{"compound": "cubic Sc6In2CN", "space_group": "Fm-3m", "method": "PBEsol", "volume [A^3/atom]": 17.7}
{"compound": "rhombohedral In2Ga3P4Sb", "space_group": "R3m", "method": "PET-MAD-S 1.6 (machine-learned potential)", "remark": "without LO-TO splitting", "highest-frequency Γ mode without LO–TO splitting [cm-1]": 373}
{"compound": "FrAgCu2Se2", "space_group": "C2/m", "method": "PBEsol+SOC", "computed lowest direct bandgap [eV]": 1.580}
{"compound": "orthorhombic KLi2SbSe2S2", "space_group": "Fmm2", "method": "r2SCAN", "mean S–neighbor distance (3 nearest neighbors) [Å]": 2.506}
{"compound": "tetragonal YRh2NiB", "space_group": "P4/mmm", "method": "PBEsol", "formation enthalpy [eV atom⁻¹]": -0.72}
{"compound": "hexagonal Zn2SbTe", "space_group": "P-6m2", "method": "r²SCAN+SOC", "volume [A^3/atom]": 23.1}
{"compound": "Hg2Mg2Se3Te", "space_group": "P-4m2", "method": "MS1", "volume [A^3/atom]": 29.2}
{"compound": "monoclinic ICl", "space_group": "P21/c", "method": "MACE-MPA-0+D3(BJ) (machine-learned potential)", "remark": "without LO-TO splitting", "highest-frequency Γ mode without LO–TO splitting [cm-1]": 324}
{"compound": "monoclinic Cu2B2SSe3", "space_group": "C2", "method": "r²SCAN+D3(BJ)", "directionally averaged hole effective mass (harmonic mean) [m0]": 0.389}
{"compound": "tetragonal InSb", "space_group": "P4/nmm", "method": "rVV10", "volume [A^3/atom]": 30.4, "experimental value": "InSb (F-43m): volume 33.98 Å³/atom (diffraction)"}
{"compound": "monoclinic In4BiSb3S12", "space_group": "Pm", "method": "PBEsol", "volume [A^3/atom]": 23.3}
{"compound": "tetragonal Ti3Te2", "space_group": "I4/mmm", "system": "on the lattice of Hf3Te2", "method": "PBEsol+DMFT", "computed E_gap [eV]": 0.00}
{"compound": "tetragonal Al3P2As", "space_group": "P-4m2", "method": "AM05", "directionally averaged hole effective mass (harmonic mean) [m0]": 0.328}
{"compound": "triclinic KGaSiSeS3", "space_group": "P1", "method": "HSE06", "computed lowest direct bandgap [eV]": 4.295}
{"compound": "hexagonal HgO", "space_group": "P63mc", "method": "r2SCAN", "minimum optical phonon frequency ω_min at the Γ point (imaginary modes negative) [cm-1]": 40.59}
{"compound": "trigonal HfTi2Te6", "space_group": "P-31m", "system": "-1% biaxial strain in the (0001) plane", "method": "rVV10", "minimum optical phonon frequency ω_min at the Γ point (imaginary modes negative) [cm-1]": 66.54}